Compound  Symmetry  System  observed  Functional  Remark  Result
AlIn2PAs2  Imm2  +4.5% shear strain between [010] and [001]  -  HSE06@PBE  -  theoretical min. direct gap 1.206 eV
Pb2LiCsCl6  P4/mmm  at 3 GPa  -  PET-OMat-S (machine-learned potential)  -  average volume per atom 33 Å³ per atom
Sc4Al3N7  Immm  -1.2% biaxial strain in the (001) plane  -  MACE-MPA-0 (machine-learned potential)  -  average volume per atom 10 Å³ per atom
3R-MoS2  -  at 4 GPa  -  HSE06@PBE  -  theoretical electronic band gap 1.0 eV
ordered W0.5Mo0.5Se2  P-6m2  +1.5% biaxial strain in the (0001) plane  -  PET-OMAD-S+D3(BJ) (machine-learned potential)  -  average volume per atom 19 Å³ per atom
SnZn2SiO6  R3  +2.4% biaxial strain in the (0001) plane  -  PBE+D3(BJ)  -  theoretical min. direct gap 2.098 eV
wurtzite GaN  P6_3mc  -1.5% biaxial strain in the (11-20) plane  -  Stillinger-Weber (force field)  -  frequency of the lowest Γ-point optical mode (negative values denote imaginary frequencies) 170.2 cm⁻¹
HfSe2  I-42d  -  HfSe2 (1T, P-3m1): smallest direct gap 2.02 eV (reflectivity)  HSE06@PBE  -  theoretical min. direct gap 3.213 eV
Ir3Nb  Pm-3m  -  -  PBE  -  bulk modulus B_0 315 GPa
WTaO4  P-6m2  -  -  PBE  doubtful: it includes the strain energy of another functional's geometry  heat of formation -2.1 eV atom⁻¹
TiZr2HfO8  C222  -3% biaxial strain in the (001) plane, other dimensions held  -  PBEsol  doubtful  directionally averaged hole effective mass (harmonic mean) 2.395 m_e
MoTi2CN2  Imm2  -  -  r2SCAN  -  N(E) within ~0.2 eV of E_F 0.389 states/eV per atom
Co3Li4OF8  Cm  +2% biaxial strain in the (100) plane, other dimensions held  -  PBEsol  -  largest local spin magnetic moment μ_spin 2.544 Bohr magnetons; strain-induced change in total energy 4.670 meV/atom; average of the two in-plane principal stresses (tension taken as positive) 3.833 GPa
Mn5Si3  P6_3/mcm  -  -  r2SCAN  -  N(E) within ~0.4 eV of E_F 0.936 states/eV per atom
VNi3AsO8  C2/m  -  -  r2SCAN  -  largest local spin magnetic moment μ_spin 1.680 Bohr magnetons
Sn3Ti5  P6_3/mcm  -  volume 19.13 Å³/atom (diffraction)  PBEsol  -  average volume per atom 18 Å³ per atom
rock-salt ScN  Fm-3m  -  volume 10.94 Å³/atom (diffraction)  SCAN  -  average volume per atom 11 Å³ per atom
Ti2HgN2  P4mm  at 15 GPa  -  PBEsol  -  (V − V_0)/V_0 -11.46 %
YSc3AlN5  Cm  -  -  PBE  doubtful: the gap is so narrow that the bands may be inverted  electron effective mass m* 0.27 m_e
AlScBi2O6  P4/mmm  -  -  MACE-MPA-0 (machine-learned potential)  -  heat of formation -2.2 eV atom⁻¹
In6PAs5  Pm  -  -  PBEsol  -  average volume per atom 28 Å³ per atom
KNbS3  R3m  -  -  SevenNet-l3i5+D3(BJ) (machine-learned potential)  -  heat of formation -1.1 eV atom⁻¹
PtK2C2  P-3m1  -  -  PBE  doubtful  average high-frequency dielectric constant 8.476; n_∞ (orientational average) 2.911
SnTiSr2O6  Fm-3m  -1% biaxial strain in the (001) plane  -  r2SCAN  -  theoretical min. direct gap 3.617 eV